| Crystal | Symmetry | Case | Functional | Remark | Result | experiment |
|---|---|---|---|---|---|---|
| Cd5S2Se2Te | Imm2 | - | HSE06@PBE | - | theoretical band gap E_g 1.1 eV | - |
| cubic ZnO | F-43m | - | CHGNet 0.3.0 (machine-learned potential) | - | volume per atom 12 Å³ per atom | ZnO (P63mc): volume = 11.90 Å³/atom (293 K, diffraction) |
| ZrTiS2Se2 | - | 2D sheet, +1% in-plane uniaxial strain perpendicular to the shortest lattice vector | DFT (PBE) | doubtful: the gap is so narrow that the bands may be crossed or inverted | theoretical E_g (direct) 0.119 eV | - |
| hexagonal TiReGe | P-62m | under uniaxial strain of +2% in the [11-20] direction | DFT-LDA | doubtful: the k-mesh, or the interpolation on it, may be too coarse | density of electronic states g(E) within roughly 0.2 eV on either side of the Fermi level 0.241 states/eV per atom | - |
| hexagonal AlN | P6_3/mmc | initial structure: NiAs type | hybrid DFT (HSE06) | - | theoretical E_g (direct) 6.525 eV | AlN (F-43m): smallest direct gap = 5.93 eV (film, spectroscopic ellipsometry) |
| Rb3AuO2 | R-3c | - | HSE03 | - | theoretical E_g (direct) 2.990 eV | - |
| tetragonal Nb3MoCo12 | P4/mmm | - | WC | - | density of electronic states g(E) within roughly 0.4 eV on either side of the Fermi level 1.016 states/eV per atom | - |
| trigonal WSTe | P-3m1 | - | SevenNet-0+D3(BJ) (machine-learned potential) | - | volume per atom 20 Å³ per atom | - |
| HfZr3O8 | P-42m | +1% biaxial strain in the (001) plane | DFT (PBEsol) | without LO-TO splitting | highest-frequency Γ mode without LO–TO splitting 692 1/cm | - |
| orthorhombic K2TeOF4 | Cmcm | at 20 GPa | PET-OMAD-S (machine-learned potential) | - | volume per atom 12 Å³ per atom | K2TeOF4 (Cmcm) at ambient pressure: volume = 17.95 Å³/atom (diffraction) |
| orthorhombic La4Mn3FeSi4 | Pmm2 | under biaxial strain of +3% in the (001) plane | PET-OMat-S (machine-learned potential) | - | energy relative to the unstrained structure 13.39 meV atom⁻¹; avg. in-plane stress (+ = tension) 3.270 GPa | - |
| monoclinic SnSiGe2O8 | C2/c | - | MACE-MPA-0 (machine-learned potential) | - | bulk modulus 213 GPa | - |
| monoclinic Ge2STe | Pm | under biaxial strain of -1.6% in the (001) plane | DFT-LDA | - | volume per atom 23 Å³ per atom | - |
| monoclinic HfNbN2 | C2/m | +2.4% [100] uniaxial strain, lateral dimensions fixed | DFT (PBE) | - | density of electronic states g(E) within roughly 0.2 eV on either side of the Fermi level 0.350 states/eV per atom; σ (uniaxial, tension positive) 11.02 GPa | - |
| InN | F-43m | -0.8% biaxial strain in the (001) plane | DFT (PBE) | - | volume per atom 16 Å³ per atom | unstrained InN (P63mc): volume = 15.39 Å³/atom (diffraction) |
| tetragonal AuI | P4_2/ncm | under biaxial strain of +1.5% in the (001) plane | PBE+D3(BJ) | - | energy relative to the unstrained structure 0.914 meV atom⁻¹; avg. in-plane stress (+ = tension) 0.302 GPa | - |
| orthorhombic SiO2 | Ima2 | under biaxial strain of +2% in the (001) plane | DFT (r2SCAN) | - | theoretical E_g (direct) 6.218 eV | unstrained SiO2 (P42/mnm): optical gap = 8.75 eV (single crystal, 290 K, optical absorption threshold) |
| rhombohedral CdZn4S3Se2 | R3m | - | HSE03 | - | theoretical E_g (direct) 2.218 eV | - |
| tetragonal BaFe2SnO6 | P4/mmm | - | DFT (r2SCAN) | - | degree of spin polarisation around E_F 41.27 %; maximum spin magnetic moment on a single atom 3.444 μ_B | - |
| SrZrO3 | R3m | - | LAK | - | m_h* (harmonic average over directions) 1.398 m_0 | - |
| trigonal Ti3Nb3Al2C4 | P-3m1 | under biaxial strain of +2% in the (0001) plane | MACE-MPA-0 (machine-learned potential) | - | energy relative to the unstrained structure 13.22 meV atom⁻¹; avg. in-plane stress (+ = tension) 7.753 GPa | - |
| β-GaN | - | under biaxial strain of +1% in the (110) plane | DFT (r2SCAN) | - | m_e* 0.17 m_0 | unstrained GaN (zincblende, F-43m): electron mass = 0.15 m_e |
| MgPbO2 | - | 2D sheet, isotropic in-plane strain of -1.5% | PBE0@PBE | - | theoretical E_g (direct) 5.061 eV | - |
| tetragonal Ca2Ni6P5 | I4/mmm | at 6 GPa | revPBE | - | density of electronic states g(E) within roughly 0.4 eV on either side of the Fermi level 0.530 states/eV per atom | - |